Within GGA-PBE, WSe3 (Pm-3m, No. 221) (remark: doubtful: it includes the strain energy of another functional's geometry) is found to have a structural energy difference relative to the P4/ncc form of 283.1 meV/atom. Within PET-OMat-S (machine-learned potential), C40 TaSi2 (P6422, No. 181) is found to have a bulk modulus K of 180 GPa. Measurements on it find a bulk modulus of 192.5 GPa (295 K, resonant ultrasound spectroscopy). anatase TiO2 was studied in PET-OMat-S (machine-learned potential) (remark: without LO-TO splitting), where its maximum zone-center phonon frequency (no LO-TO splitting) equals 605 cm^-1. In experiments on it, the highest zone-centre phonon is 639 cm⁻¹ (anatase, powder, Raman). CaSrSn2O6 (Amm2, No. 38) was studied in MACE-MPA-0 (machine-learned potential), where its formation energy from the elements equals -2.30 eV/atom. Within GGA-PBE, In4PAs2Sb (Pmm2) is found to have a formation energy from the elements of -0.19 eV/atom. orthorhombic CuSe (+1.5% uniaxial strain along [001]) was studied in r2SCAN meta-GGA, where its average volume per atom equals 19.9 Å³/atom. In experiments on unstrained CuSe (P63/mmc), the volume is 19.31 Å³/atom (diffraction). Within MS2, an atomically thin sheet of SnGeS2Se2 is found to have an E_vac − E_CBM of 5.52 eV. ordered Ti0.75Zr0.25O2 (Pmm2, No. 25) (on the lattice of Hf3ZrO8) was studied in GGA-PBEsol, where its mean nearest-neighbor separation equals 1.942 angstrom and its average of the 4 shortest interatomic distances from the Ti site equals 1.941 angstrom. YAlO3 (Imma, No. 74) was studied in HSE06@PBE, where its calculated Eg equals 6.30 eV. Within HSE06 hybrid DFT, RbNiF3 (Pm-3m, No. 221) is found to have a maximum local spin moment of 1.749 μB. Within GGA-PBE, an atomically thin sheet of Mo3SSe5 (remark: doubtful) is found to have a VBM depth below vacuum of 5.30 eV. TiWO5 (Pm, No. 6) was studied in PET-OMat-S (machine-learned potential) (remark: without LO-TO splitting), where its maximum zone-center phonon frequency (no LO-TO splitting) equals 806 cm^-1. InAlO3 (R3m, No. 160) (-2.25% biaxial strain in the (10-10) plane) was studied in HSE06@PBE, where its calculated minimum direct energy gap equals 4.022 eV. Within PET-MAD-S 1.6 (machine-learned potential), L12 Pt3Ga is found to have a formation energy from the elements of -0.47 eV/atom. When it is measured, the formation enthalpy is -165 kJ/mol (powder, direct synthesis calorimetry at 1373 K). Within GGA-PBEsol, MgLi2 (Fd-3m, No. 227) (+2% biaxial strain in the (001) plane, other dimensions held) is found to have a lowest Γ-point phonon frequency excluding acoustic modes (imaginary reported as negative) of 30.37 cm^-1. Within SCAN, orthorhombic CoSb2 (remark: doubtful: it includes the strain energy of another functional's geometry) is found to have a formation energy from the elements of -0.14 eV/atom. As measured, CoSb2 (P21/c) has a formation enthalpy of -13 kcal/mol, or -0.188 eV/atom (single crystal, 298 K).